## Cs4CuGe2O7 (#2)
HSE results
calculated band gap: 3.86 eV

## YSc5Ru4 (#123)
r²SCAN results
calculated band gap: 0.00 eV

## LiY2FeO6 (#148)
HSE results
calculated band gap: 2.60 eV

## TlSc3(BO3)4 (#155)
r²SCAN results
calculated band gap: 1.69 eV

## Rb2MnHf2Se6 (#12)
HSE results
calculated band gap: 2.06 eV

## K4MnNp3Te8 (#166)
r2SCAN+rVV10 results
calculated band gap: 0.00 eV

## CaPtGe2 (#71)
r²SCAN results
calculated band gap: 0.00 eV

## Y2ScPdO (P4/mmm)
r²SCAN results
calculated band gap: 0.00 eV

## Ba3In2O5Cl2 (#139)
HSE results
calculated band gap: 2.93 eV

## CsFeScS3 (#63)
r²SCAN results
calculated band gap: 0.06 eV

## ZrSiTe (P4/nmm)
HSE results
calculated band gap: 0.00 eV

## Rb2FeSnCl6 (#71)
HSE results
calculated band gap: 3.10 eV

## SrYAuTe3 (#11)
HSE results
calculated band gap: 0.91 eV

## Rb2SiCl5F (#107)
r2SCAN+rVV10 results
calculated band gap: 4.10 eV

## hexagonal holmium sesquioxide
HSE results
remark: 4f levels left out
calculated band gap: 5.83 eV
measured: Ho2O3 (Ia-3): band gap = 5.42 eV

## FrBrCl (#139)
r2SCAN+rVV10 results
calculated band gap: 2.65 eV

## LaVOSe2 (C2/m)
HSE results
calculated band gap: 0.80 eV

## Ca3Au2Ge3 (Cmcm)
r²SCAN results
calculated band gap: 0.00 eV

## Tl3Ac2PuSe6 (C2/m)
HSE results
calculated band gap: 2.20 eV

## Li2AlVO4 (#2)
HSE results
calculated band gap: 2.94 eV

## Nb3GeB (#63)
r²SCAN results
calculated band gap: 0.00 eV

## Tl2Sr(TeO3)2 (#12)
HSE results
calculated band gap: 2.41 eV

## MgV2O2(BO3) (#55)
HSE results
calculated band gap: 1.25 eV

## HfTiSi2 (#31)
HSE results
calculated band gap: 0.00 eV

## Mg6Se5S (#12)
HSE results
calculated band gap: 2.78 eV

## Cs3Eu(AsO4)2 (P21/m)
r²SCAN results
calculated band gap: 0.68 eV

## bismuth disulfide (#12)
HSE results
calculated band gap: 1.75 eV
measured: BiS2 (monoclinic high-pressure phase, C2/m): band gap = 1.1 eV (powder, UV-Vis-NIR spectroscopy)

## Cr2N (I41/amd)
HSE results
calculated band gap: 0.00 eV
measured: Cr2N (P-31m): band gap = 0 eV (metallic, no gap)

## cobaltosic oxide (#227)
GW (G0W0@r2SCAN) results
calculated band gap: 1.92 eV

## Ba7H12Br2 (#174)
HSE results
calculated band gap: 4.40 eV

## (CH3NH3)2KRuBr6 (#164)
r2SCAN+rVV10 results
calculated band gap: 0.52 eV

## Zr6IrBi2 (#189)
r²SCAN results
calculated band gap: 0.00 eV